First-principles data

Compound, Symmetry, Case, expt., Functional, Remark, Result
LaZn3P3, P63/mmc, -, -, r2SCAN, -, Vzz(La) 2.65 ×10²¹ V/m²; La-site field-gradient asymmetry parameter 0.00; absolute value of eQV_zz/h at the lanthanum nucleus 13.2 MHz; La NQR frequency ν_NQR (highest line) 2.83 MHz
monoclinic MoSb₂S, C2/m, -, -, r2SCAN, -, shortest Mo–S bond length 2.37 Å; shortest Sb–Sb distance 2.84 Å
cubic Nb₃Al₂C (niobium aluminum carbide), P4₁32, -, -, r2SCAN, -, absolute value of eQV_zz/h at the aluminum nucleus 4.39 MHz; Al NQR frequency ν_NQR (highest line) 1.32 MHz; Vzz(C) -0.85 ×10²¹ V/m²; C-site field-gradient asymmetry parameter 0.00
orthorhombic GdCoC₂ (gadolinium cobalt carbide), Amm2, -, -, r2SCAN, -, Bader volume averaged over Gd sites 15.2 Å3; Bader volume averaged over Co sites 12.5 Å3; Bader volume averaged over C sites 10.6 Å3
monoclinic FrLiSO₃·2H₂O, Cm, -, -, r2SCAN, -, shortest H–O bond length 0.98 Å; shortest S–O bond length 1.53 Å; shortest Li–O bond length 1.94 Å; shortest Fr–O bond length 3.13 Å
Sc2RuCu, Fm-3m, 99Ru Mössbauer spectrum, -, r2SCAN, -, isomer shift (IS) at the Ru site relative to Ru metal 0.16 mm/s; quadrupole coupling eQV_zz at the Ru site 0.00 mm/s
tetragonal intermetallic Hf₂Nb₂Au, I4/mmm, -, -, r2SCAN, -, "absorption cross section per particle volume (C_abs/V) for a small sphere immersed in water, 400 to 700 nm 14 μm²/μm³; absorption cross section per particle volume (C_abs/V) for a small sphere immersed in water, 700 to 1350 nm 4.9 μm²/μm³"
NbAu3Zn2, P4/mmm, -, -, r2SCAN, -, real relative permittivity (n² − k²) at 633 nm -4.7; absorptive part ε2 of the complex permittivity for 633 nm light 14
LaAu3In4, P4/mmm, -, -, r2SCAN, -, ε2^inter(3 eV) 14; ε2^inter(5 eV) 4.8
CaFe2O4-type SrY₂O₄, -, -, band gap 6.1 eV (vacuum-ultraviolet reflectance), HSE06, -, computed Eg (direct) 5.31 eV; computed band gap including spin-orbit coupling 5.31 eV
orthorhombic intermetallic HfMn₆Ga₆, Imm2, -, -, r2SCAN, -, enthalpy of formation -0.2 eV atom⁻¹
monoclinic HgVTeO₆, C2/c, -, -, r2SCAN, -, shortest V–O bond length 1.85 Å; shortest Te–O bond length 1.93 Å; shortest Hg–O bond length 2.05 Å
rhombohedral RbLiSr₂Br₆ (rubidium lithium strontium bromide), R3, -, -, r²SCAN+rVV10, -, in-plane (ab) electron effective mass 0.38 m_0; c-axis electron effective mass 0.40 m_0
monoclinic Pb₂CdTeO₆, C2/c, -, -, r²SCAN shifted to the HSE06 gap, -, long-wavelength refractive index 2.23; optical permittivity ε_opt 4.95; refractive index at 589 nm 2.30; double refraction at long wavelengths 0.014; 589 nm birefringence 0.018; constringence 22
hexagonal Rb₆MgO₄ (rubidium magnesium oxide), P6₃mc, -, -, r2SCAN, -, energy separation ΔE to the next valence band 0.08 eV
rhombohedral Ca₂Pd₆ZnB (calcium palladium zinc boride), R3̄m, -, -, r2SCAN, -, ε2^inter(3 eV) 11; ε2^inter(5 eV) 3.9
monoclinic In₅Se₆ (indium selenide), C2/m, -, -, r²SCAN+rVV10, -, elastic modulus c44 29.9 GPa; elastic modulus c55 28.1 GPa; elastic modulus c66 27.7 GPa; elastic modulus c15 -5.4 GPa; elastic modulus c25 5.4 GPa; elastic modulus c35 1.6 GPa
orthorhombic intermetallic Ho₂Ni₂In, Cmmm, -, -, r2SCAN, -, number of electrons in occupied 5d states per Ho atom 2.2; centroid of the occupied Ho 5d PDOS (EF = 0) -2.34 eV; number of electrons in occupied 3d states per Ni atom 8.9; centroid of the occupied Ni 3d PDOS (EF = 0) -1.94 eV; number of electrons in occupied 5s states per In atom 1.2; centroid of the occupied In 5s PDOS (EF = 0) -5.76 eV
cubic intermetallic Mg₃Au₄Sn, Im3̄m, -, -, r2SCAN, -, Bader volume averaged over Mg sites 5.9 Å3; Bader volume averaged over Au sites 27.9 Å3; Bader volume averaged over Sn sites 18.2 Å3
Er3BeCrS7, P63, -, -, r2SCAN, -, valence-band separation Ev1 − Ev2 within the VBM spin channel 0.00 eV
triclinic La₅MgRe₃O₁₆ (lanthanum magnesium rhenium oxide), P1̄, -, -, r2SCAN, -, K0 149 GPa
monoclinic intermetallic V₂Ni₂Rh, C2/m, -, -, r2SCAN, -, elastic modulus c46 16.4 GPa
monoclinic Ba₄YIr₃O₁₂ (barium yttrium iridium oxide), C2/m, -, -, r2SCAN, -, V/N 15 A^3/atom
orthorhombic Rb₂ZnH₄ (rubidium zinc hydride), Pnma, -, -, r2SCAN, -, average Bader charge of Rb 0.81 e; average Bader charge of Zn 0.59 e; average Bader charge of H -0.55 e
monoclinic Cs₂NpBr₄F₂, C2/m, -, -, r²SCAN+U, -, Vzz(Cs) 4.07 ×10²¹ V/m²; Cs-site field-gradient asymmetry parameter 0.39; absolute value of eQV_zz/h at the cesium nucleus 0.337 MHz; Cs NQR frequency ν_NQR (highest line) 0.071 MHz; Vzz(Br) 11.7 ×10²¹ V/m²; Br-site field-gradient asymmetry parameter 0.54
Tl2AtBr, R-3m, -, -, r²SCAN+rVV10, -, shortest Tl–Br bond length 3.31 Å; shortest Tl–At bond length 3.53 Å
Ba2NiRhGa6, R-3m, -, -, r2SCAN, -, real relative permittivity (n² − k²) at 633 nm 2.3; absorptive part ε2 of the complex permittivity for 633 nm light 25
hexagonal YPdP (yttrium palladium phosphide), P6₃/mmc, -, -, r2SCAN, -, "absorption cross section per particle volume (C_abs/V) for a small sphere immersed in water, 400 to 700 nm 15 μm²/μm³; absorption cross section per particle volume (C_abs/V) for a small sphere immersed in water, 700 to 1350 nm 3.4 μm²/μm³"
rhombohedral NiMnTi₂O₆ (nickel manganese titanium oxide), R3, -, -, HSE06, -, computed Eg (direct) 3.42 eV
Nb2NiGe2, C2/m, -, -, r2SCAN, -, number of electrons in occupied 4d states per Nb atom 4.4; centroid of the occupied Nb 4d PDOS (EF = 0) -2.69 eV; number of electrons in occupied 3d states per Ni atom 8.9; centroid of the occupied Ni 3d PDOS (EF = 0) -2.60 eV; number of electrons in occupied 4s states per Ge atom 1.3; centroid of the occupied Ge 4s PDOS (EF = 0) -10.06 eV
trigonal Rb₂GdTmO₄ (rubidium gadolinium thulium oxide), P3̄m1, -, -, HSE06, 4f levels left out, computed Eg (direct) 5.22 eV
K6GaAs3, P21/m, -, -, r²SCAN+rVV10, -, Bader volume averaged over K sites 23.1 Å3; Bader volume averaged over Ga sites 22.0 Å3; Bader volume averaged over As sites 47.8 Å3